| Compound | Symmetry | Case | Theory | Remark | Result | observed |
|---|---|---|---|---|---|---|
| cubic ScPb2TaO6 | Fm-3m | - | MACE-MPA-0 (machine-learned potential) | - | mean atomic volume 13.9 A^3/atom | - |
| yttrium scandate | Pm-3m, #221 | - | PBEsol+U | - | theoretical band-gap energy 2.32 eV | YScO3 (phase not stated): band gap 5.8 eV (film, co-sputtered on Ge) |
| Al2Nb5C3 | R-3m, #166 | under biaxial strain of +1.5% in the (0001) plane | PET-OMAD-S (machine-learned potential) | - | strain energy per atom 5.214 meV atom⁻¹; direction-averaged in-plane stress σip (positive for tension) 3.946 GPa | - |
| MoCuCsS4 | F-43m, #216 | - | PBEsol | - | electron band mass 1.08 m_e | - |
| AlSc4Y2N7 | Imm2, #44 | +3% uniaxial deformation along [100] | PBE | - | strain energy per atom 10.99 meV atom⁻¹; longitudinal stress in uniaxial tension (+) or compression (−) 9.564 GPa | - |
| HgPbSe2 | - | 2D slab, isotropic in-plane strain of +0.75% | r2SCAN | doubtful | E_vac − E_CBM 5.69 eV | - |
| NiCo2MnB2 | Cm, #8 | - | BLYP | - | average DOS within approximately ±0.2 eV of the Fermi level 0.998 states/eV per atom; spin polarization near EF -23.38 %; maximum site-projected spin moment 1.972 Bohr magnetons | - |
| WMoS2Se2 | P-6m2 | -2% uniaxial strain along [1-100] | PBE+D3(BJ) | without LO-TO splitting | highest Γ-point phonon frequency 428 cm-1 | - |
| Al9Co2Eu | P6/mmm, #191 | +3% uniaxial deformation along [1-100] | MACE-MPA-0 (machine-learned potential) | - | mean atomic volume 17.6 A^3/atom | unstrained Al9Co2Eu (P6/mmm): volume 17.40 Å³/atom (293 K, diffraction) |
| AuSrSi3 | I4mm, #107 | - | r2SCAN | without LO-TO splitting | highest Γ-point phonon frequency 351 cm-1 | - |
| AlGaTlSb3 | Imm2, #44 | - | SevenNet-0 (machine-learned potential) | - | formation energy from the elements -0.07 eV atom⁻¹ | - |
| Co6PtMn | P4/mmm, #123 | shear strain of +2.25% between the [001] and [100] directions | PBEsol | not the ground state | ⟨dNN⟩ 2.461 angstrom; min. Mn–1NN distance 2.443 angstrom; longest center-to-vertex distance in the Mn coordination polyhedron 2.513 angstrom | - |
| Li2PdS2 | Immm | - | PBE | - | electron band mass 0.39 m_e | - |
| Ge5Sn | I-4m2, #119 | - | PET-MAD-S 1.6 (machine-learned potential) | - | mean atomic volume 25.0 A^3/atom | - |
| hafnium silicate | F-43m, #216 | - | SevenNet-l3i5 (machine-learned potential) | - | formation energy from the elements -3.07 eV atom⁻¹ | HfSiO4 (hafnon (zircon structure), I41/amd): formation enthalpy -2050.6 kJ/mol (298 K, drop solution calorimetry) |
| Fe5Si3 | P63/mcm | - | PBE | - | net spin moment 0.95 μ_B/atom | saturation moment per atom 0.606 μB (D8_8 (Mn5Si3 type), 0 K) |
| β-SnS | Cmcm | +1.6% uniaxial strain along [001] | GLLB-SC | doubtful | theoretical min. direct gap 1.464 eV | unstrained SnS (alpha-SnS, orthorhombic Pnma): smallest direct gap 1.39 eV (single crystal, 27 K, spectroscopic ellipsometry) |
| Al2PAs | R-3m, #166 | - | MACE-MPA-0 (machine-learned potential) | - | bulk elastic modulus 93 GPa | - |
| titanium monosilicide | Cmmm, #65 | under biaxial strain of +3% in the (010) plane | r2SCAN | - | average DOS within approximately ±0.2 eV of the Fermi level 0.469 states/eV per atom | - |
| LiBiSn2O6 | P4/mmm | - | SevenNet-0+D3(BJ) (machine-learned potential) | - | formation energy from the elements -1.51 eV atom⁻¹ | - |
| FeBC | P63mc, #186 | constrained to the OsBC lattice | LAK | - | theoretical band-gap energy 0.00 eV | - |
| InSbSe3 | R3m, #160 | under 8 GPa | LDA | - | mean atomic volume 21.6 A^3/atom | - |
| Ru6MoSi6 | P6/mmm | on the lattice of Ni6MoSi6 | PBE | - | average DOS within approximately ±0.4 eV of the Fermi level 0.673 states/eV per atom | - |
| V2ReRu | Fm-3m | - | PBEsol | - | frequency of the lowest Γ-point optical mode (negative values denote imaginary frequencies) 160.9 cm-1 | - |